Simulation summary

When LiO4I [I41/a] is calculated with MACE-MPA-0+D3(BJ) (machine-learned potential) (remark: doubtful: it relaxed to a cell whose proportions differ from the given one's by over 8%), the bulk modulus B is 27 GPa.
When a neutral Cu vacancy in ScCu2N2I [P-6m2] (24-atom cell, from the pure elements) is calculated with LAK (remark: doubtful: it includes the strain energy of another functional's geometry), the E_form is 0.9 eV.
We ran PBEsol on a sheet of Bi2S2Se and found that its calculated bandgap energy is 1.0 eV.
When a (1 1 0)-oriented surface of MgHf2N3I [P4/mmm] (11.2 Å thick film) is calculated with PBE, the calculated bandgap energy is 0.0 eV.
When a (0 0 1)-oriented surface of rutile GeO2 [P42/mnm] (5.8 Å thick film) is calculated with revTPSS, the IP is 8.3 eV.
We ran AM05 on Hg on the Al site (site 2 of 4) in ScInAl2As4 [P3m1] (25% Hg-doped) and found that its calculated ε(lowest unoccupied) − ε(highest occupied) is 0.000 eV.
We ran PBE on CdZnO2 [P3m1] (remark: doubtful: the gap is so narrow that the bands may be crossed or inverted) and found that its calculated bandgap energy is 0.0 eV.
We ran r²SCAN on a (11-20)-oriented surface of TiNbAlC [P-6m2] (6.2 Å thick film) and found that its work function Φ is 3.4 eV.
When In2O3 (Ia-3) is measured, the ionisation energy is 8.15 eV. When a (0001)-oriented surface of corundum-type In2O3 [R-3c] (12.1 Å thick film) is calculated with PBEsol, the IP is 6.4 eV.
When SiGe [C2/m] is calculated with AM05 (remark: doubtful: it includes the strain energy of another functional's geometry), the ΔHf is 0.0 eV atom⁻¹.
We ran SevenNet-l3i5 (machine-learned potential) on Hf3SnGe2Si2O16 [C2] and found that its shear modulus (VRH average) is 75.11 GPa, its Young's modulus (Voigt–Reuss–Hill average) is 201.2 GPa, its highest zone-center phonon frequency of the computed cell is 850.0 cm-1, its E_mix (ref. Sn2GeSiO8 and Hf2GeSiO8, both I-4) is -0.937 meV atom⁻¹, its ν_VRH is 0.340 and its longitudinal acoustic velocity (polycrystalline average) is 6.431 km s⁻¹.
We ran PBEsol on VMnSi4 [C2/m] and found that its lattice constant a is 8.123 Å, its b lattice parameter is 3.066 Å, its unit-cell edge length c is 6.156 Å, its density is 5.108 g cm⁻³, its average nearest-neighbor distance ⟨dNN⟩ is 2.473 Å and its cell angle beta (conventional cell) is 112.3 °.
We ran LDA on a sheet of ScGe2SbS5 [P3m1] (layer count 1) (remark: doubtful) and found that its electron affinity (EA) is 5.8 eV.
We ran r²SCAN on a (0 1 0)-oriented surface of Ga3PAs2 [Imm2] (6.0 Å thick film) and found that its IP is 5.5 eV.
When Hf2O2STe [P21] is calculated with LDA, the mean separation ⟨d⟩ between hafnium and its 3 closest neighbors is 2.088 Å.
When a (0 0 1)-oriented surface of Fe2Co3 [I4/mmm] (21.2 Å thick film) is calculated with PBE, the work function Φ is 4.1 eV.
We ran r²SCAN on the (11-20) surface of TlAlPAs [P3m1] (10.3 Å film) (remark: doubtful: it includes the strain energy of another functional's geometry) and found that its surface energy γ is 0.4 J/m2.
When a (11-20)-oriented surface of HgCdSe2 [P3m1] (8.8 Å thick film) is calculated with RPBE, the IP is 5.6 eV.
When NbNiSi [F-43m] is calculated with PBEsol, the lattice constant a is 5.615 Å.
We ran r²SCAN on the (11-20) surface of CrMo3C2N2 [P-6m2] (4.2 Å film) (remark: doubtful: it includes the strain energy of another functional's geometry) and found that its surface energy γ is 2.9 J/m2.
We ran PBEsol on the (100) surface of Ti3Cr2N5 [C2/m] (4.2 Å film) and found that its work function Φ is 4.7 eV.
We ran r²SCAN on Se on the Cl site (next to 2 K and 4 Na) in NaKCl2 [P4/mmm] (site fraction 1/16) and found that its lattice constant a is 4.261 Å, its unit-cell edge length c is 6.043 Å, its avg. dopant–NN distance (6 neighbors) is 3.102 Å and its per-atom volume change ΔV/V0 is 1.232 %.
We ran PBEsol on a (11-20)-oriented surface of MgCdSSe [R3m] (6.2 Å thick film) and found that its surface energy γ is 0.5 J/m2.
We ran PBEsol+U on P substituting for O (next to 3 Mg and 1 Zn) in MgZnO2 [P3m1] (1 in 18) and found that its net spin magnetic moment per cell is 0.999 μ_B and its largest local magnetic moment (spin contribution) is 0.318 μ_B.
When the (010) surface of InGa2As3 [Imm2] (18.3 Å film) is calculated with SevenNet-0+D3(BJ) (machine-learned potential), the surface energy γ is 0.7 J/m2.
When the (111) surface of GdPt3 [Pm-3m] (7.1 Å film) is calculated with PBE, the calculated bandgap energy is 0.0 eV.
When a (0 1 0)-oriented surface of Fe3Co [Cmmm] (4.0 Å thick film) is calculated with EAM (force field), the surface energy γ is 1.6 J/m2.
Experiment gives NbSe2 (P63/mmc) a work function of 5.9 eV. When a sheet of 3R-NbSe2 [R3m] (4 layers) is calculated with LDA, the work function Φ is 6.0 eV.
We ran LDA on a sheet of Ga2TeSe [R3m] (N = 2 layers) (remark: doubtful) and found that its electron affinity (EA) is 4.1 eV.
We ran AM05 on S substituting for N (site 2 of 6) in InAl2N3 [Cm] (1 in 18) (remark: doubtful: it includes the strain energy of another functional's geometry) and found that its energy of substitution is 3.0 eV.
We ran PBE on a (11-20) film of SrLa (with a thickness of about 8 Å) and found that its work function Φ is 2.6 eV.
We ran GLLB-SC on a sheet of beta-GaSe (N = 3 layers) and found that its CBM effective mass is 0.15 m_e.